{"compound": "hexagonal NaCaLuH6", "space_group": "P-6", "system": "at 10 gigapascals", "method": "r2SCAN+rVV10", "volume [Å³/atom]": 9.2}
{"compound": "ε-Hf3N2", "method": "DFT-r2SCAN", "volume [Å³/atom]": 13.9}
{"compound": "cubic NbRh3", "space_group": "Pm-3m", "method": "PBEsol+DMFT", "largest lasting moment of a d shell in the paramagnet [μB]": 0.064, "largest instantaneous moment of a d shell [μB]": 1.702, "mass enhancement of the quasiparticles": 1.149}
{"compound": "CsCl-type RuSi", "system": "-3.6% strain applied along the [111] axis", "method": "WC", "calculated band gap [eV]": 0.00, "experiment": "unstrained RuSi (P213): band gap 0.31 eV (activated resistivity)"}
{"compound": "monoclinic K3ScBr6", "space_group": "C2/m", "method": "rev-vdW-DF2", "formation energy [eV/atom]": -2.07}
{"compound": "rhombohedral ordered Cd0.4Mg0.6S0.4Te0.6", "space_group": "R3m", "system": "-1% equibiaxial strain in (0001)", "method": "HISS", "calculated band gap [eV]": 1.79}
{"compound": "triclinic BaBO3", "space_group": "P1", "method": "DFT-r2SCAN", "lattice constant a [Å]": 3.912, "lattice constant b [Å]": 5.410, "lattice constant c [Å]": 8.012, "density [g/cm³]": 4.145, "mean distance to the nearest neighbour [Å]": 1.624}
{"compound": "tetragonal Ti2NbRh3", "space_group": "P4/mmm", "method": "HSEsol", "calculated band gap [eV]": 0.00}
{"compound": "rhombohedral Zr2GaN", "space_group": "R-3m", "method": "DFT-PBEsol", "volume [Å³/atom]": 15.7}
{"compound": "tetragonal ordered Fe3Al0.5Ga0.5Si2", "space_group": "I4/mmm", "method": "DFT-r2SCAN", "density of states within about 0.4 eV of the Fermi level [states/eV per atom]": 0.579}
{"compound": "rhombohedral Sb2Se2Te", "space_group": "R3m", "system": "uniaxial ε_[1-100] = +2.4%, ε_⊥ = 0", "method": "SevenNet-l3i5+D3(BJ) (machine-learned potential)", "energy relative to the unstrained cell [meV/atom]": 3.436, "uniaxial stress, positive in tension [GPa]": 1.594}
{"compound": "AgC2N3", "space_group": "Cmcm", "method": "rev-vdW-DF2", "mean electron effective mass [m_e]": 0.40}
{"compound": "cubic Ta", "space_group": "Im-3m", "system": "-1% strain applied along the [001] axis", "method": "LAK", "resistivity times mean free path, ρλ (in the basal plane) [10⁻¹⁶ Ω m²]": 4.912, "resistivity times mean free path, ρλ (along c) [10⁻¹⁶ Ω m²]": 4.692, "energy relative to the unstrained cell [meV/atom]": 0.717, "uniaxial stress, positive in tension [GPa]": -1.207}
{"compound": "tetragonal MoRh2Zn", "space_group": "P4/mmm", "method": "AM05", "lowest optical phonon at the zone centre (negative if imaginary) [cm⁻¹]": 141.9}
{"compound": "orthorhombic PbSi3CGe3", "space_group": "Pmm2", "system": "+3.6% equibiaxial strain in (100)", "method": "DFT-r2SCAN", "volume [Å³/atom]": 21.5}
{"compound": "hexagonal BaCuBi", "space_group": "P-6m2", "method": "vdW-DF2", "formation energy [eV/atom]": -0.65}
{"compound": "hexagonal SrHOI", "space_group": "P63mc", "method": "DFT-r2SCAN", "formation energy [eV/atom]": -2.08}
{"compound": "rhombohedral SnBi2S2Te2", "space_group": "R3m", "method": "DFT-r2SCAN", "remark": "doubtful: the gap is so narrow that the bands may be crossed or inverted", "calculated band gap [eV]": 0.11}
{"compound": "rhombohedral Ga2Al2PN3", "space_group": "R3m", "method": "DFT-PBEsol", "volume [Å³/atom]": 12.8}
{"compound": "Hg7S5Se2", "space_group": "R3m", "method": "DFT-PBEsol", "volume [Å³/atom]": 26.3}
{"compound": "tetragonal WPd3", "space_group": "I4/mmm", "system": "at 5 gigapascals", "method": "SG4", "volume [Å³/atom]": 14.3}
{"compound": "trigonal InAl3N3As", "space_group": "P3m1", "method": "DFT-r2SCAN", "calculated band gap [eV]": 0.00}
{"compound": "monoclinic PdSiS4", "space_group": "C2/m", "method": "r2SCAN+rVV10", "volume [Å³/atom]": 18.6}
{"compound": "hexagonal Zr3V3SiAs2", "space_group": "P-62m", "system": "constrained to the Zr3Ti3SiAs2 lattice", "method": "DFT-PBEsol", "net magnetic moment [μB/atom]": 0.35}